First-principles data

We ran HSE06 with spin-orbit coupling where it matters, at 300 K on Ba1 Cu2 O2 [I4₁/amd] and found that its HSE06 density-of-states hole mass mdh is 1.96 m_e.

When the (10-110) surface of Hf5 N4 [R-3m] is calculated with the study of a molecule's splitting in DFT (r2SCAN, on a path from the gas that only a learned potential relaxed) (remark: on (1 0 −1 10)), the dissociative adsorption barrier of gas-phase H₂O (r2SCAN) is 0.00 eV.

When the (0001) surface of Ce1 Rb1 Te2 [R-3m] is calculated with r2SCAN+rVV10, the surface formation energy is 0.54 J/m2.

When Ruddlesden–Popper Ba₃Zr₂O₇ is calculated with HSE06, the calculated minimum vertical gap between the valence and conduction bands is 4.86 eV and the calculated electronic band gap Eg with SOC included is 4.70 eV.

We ran r2SCAN, against HSE06's band edges on Co on Si's site in 6H-SiC [P63mc] and found that its donor transition level below the conduction band minimum is 1.57 eV, its acceptor ionization energy is 1.81 eV and its trap depth of the deepest defect level, relative to the nearest band edge is 1.34 eV.

When Sb2 Se2 Te1 [R-3m] is calculated with r2SCAN+D4, the bulk elastic modulus is 31 GPa.

We ran r2SCAN on Al2 Cu4 Ti3 [P6₃/mcm] and found that its average volume per atom is 14.2 Å3/atom.

We ran r2SCAN+rVV10 on As1 Sc2 Te1 [R-3m] and found that its D_calc is 5.36 g/cm³, its ΔE vs. competing phases is 38 meV atom⁻¹, its cohesive energy is 5.03 eV per atom and its total DOS at the Fermi energy is 0.46 per eV per atom.

We ran the study of adsorption in HSE06+D4 (starting from r2SCAN's structures) on the (001) surface of ZrVGe [I4/mmm] and found that its HSE06-D4 Ead of H is -0.68 eV, its adsorption energy E_ads of OH calculated using HSE06 with the D4 dispersion correction is -1.88 eV and its HSE06+D4 adsorption energy difference ΔE_H* − ΔE_OH* is 1.20 eV.

We ran r2SCAN, against HSE06's band edges on thallium substituting for bismuth in Ba2 Bi2 O5 [P2₁/c] and found that its acceptor ionization energy is 1.46 eV and its trap depth of the deepest defect level, relative to the nearest band edge is 1.46 eV.

When the (111) surface of C1 Mg1 Sc3 [Pm-3m] is calculated with LDA, the E_vac − EF is 4.01 eV.

When the (0001) surface of Ca1 Cu1 Sb1 [P6₃/mmc] is calculated with r2SCAN, the surface formation energy is 0.91 J/m2.

We ran r2SCAN on C36 NbZn₂ [P6₃/mmc] and found that its modulus of elasticity in shear is 95 GPa and its modulus of elasticity in tension is 238 GPa.

When Mo1 O6 U1 [P2₁/c] is calculated with HSE06, the calculated energy gap is 4.15 eV.

We ran r2SCAN+rVV10 on the (110) surface of Ca1 Sn4 Te5 [I4/mmm] and found that its surface formation energy is 0.33 J/m2.

When ordered ZnSe₀.₈₇₅S₀.₁₂₅ [F-43m] is calculated with HSE06, the net spin moment is 0.00 μB/atom.

We ran r2SCAN on Ag2AlBSe4 [I-4] and found that its D_calc is 5.42 g/cm³, its ΔE vs. competing phases is 38 meV atom⁻¹ and its cohesive energy is 3.63 eV per atom.

As measured, Y5Si3 (P63/mcm) has a work function of 3.5 eV. We ran r2SCAN+rVV10 on the (0001) surface of Mn5Si3-type Y₅Si₃ and found that its E_vac − EF is 2.44 eV.

When the (100) surface of Y5HfRh6 [Immm] is calculated with r2SCAN, the surface formation energy is 1.40 J/m2.

When Bi3 O7 Ta1 [C222₁] is calculated with r2SCAN, the calculated energy gap is 2.76 eV.

We ran r2SCAN on a neutral vacant oxygen site in tetragonal BaWO₄ (O-rich) and found that its E_form is 5.51 eV.

We ran r2SCAN+rVV10 on the (110) surface of Be1 O2 Zn1 [I-42d] and found that its electron affinity χ from a semilocal functional is 3.31 eV and its semilocal ionization energy is 6.66 eV.

We ran HSE06 on RhAsPo [P213] and found that its calculated energy gap is 0.54 eV.

In the lab, PtAl2 (Fm-3m) shows a volume of 17.20 Å³/atom (diffraction). We ran r2SCAN on fluorite-type PtAl₂ and found that its average volume per atom is 17.1 Å3/atom.

When the (110) surface of Sc2AlSi [Amm2] is calculated with r2SCAN, the surface formation energy is 1.37 J/m2.

When Au2 O4 Sr1 [I4₁/a] (face: (0 0 1)) is calculated with r2SCAN+U, with faces that a learned potential relaxed and DFT didn't, the energy of formation of a 5 nm nanocrystal based on surface slabs optimised with an ML potential instead of DFT is -1.144 eV per atom.

When ordered Mg₀.₈Cd₀.₂Te [P3m1] is calculated with r2SCAN, the bulk elastic modulus is 38 GPa.

We ran RPBE on the (100) surface of Nb2Te3 [C2/m] and found that its RPBE ΔE_ads(*H) is 0.44 eV, its RPBE ΔE_ads(*N) is 0.97 eV and its difference in energy of adsorption (H minus N) at the GGA-RPBE level is -0.533 eV.

We ran r2SCAN on a neutral vacant copper site in chalcopyrite CuInTe₂ (Cu-rich) and found that its E_form is 0.21 eV.

When Hf₂AlN MAX phase [P6₃/mmc] is calculated with HSE06, the bulk modulus calculated with the HSE06 hybrid functional is 167 GPa, the HSE06 shear modulus G is 124 GPa and the elastic modulus E at the HSE06 level is 298 GPa.

As measured, Zn2SiO4 (willemite, R-3) has a band gap of 5.4 eV. When Zn2SiO4-III [Pnma] is calculated with G0W0 with the Bethe-Salpeter equation (from r2SCAN), the calculated G0W0+BSE optical gap is 5.29 eV, the lowest direct excitonic transition energy from G₀W₀ and the Bethe–Salpeter equation is 5.29 eV and the calculated exciton binding energy included in the optical gap is 0.52 eV.

When the (103) surface of La1 P2 Rh5 [Immm] is calculated with r2SCAN, the E_vac − EF is 4.21 eV.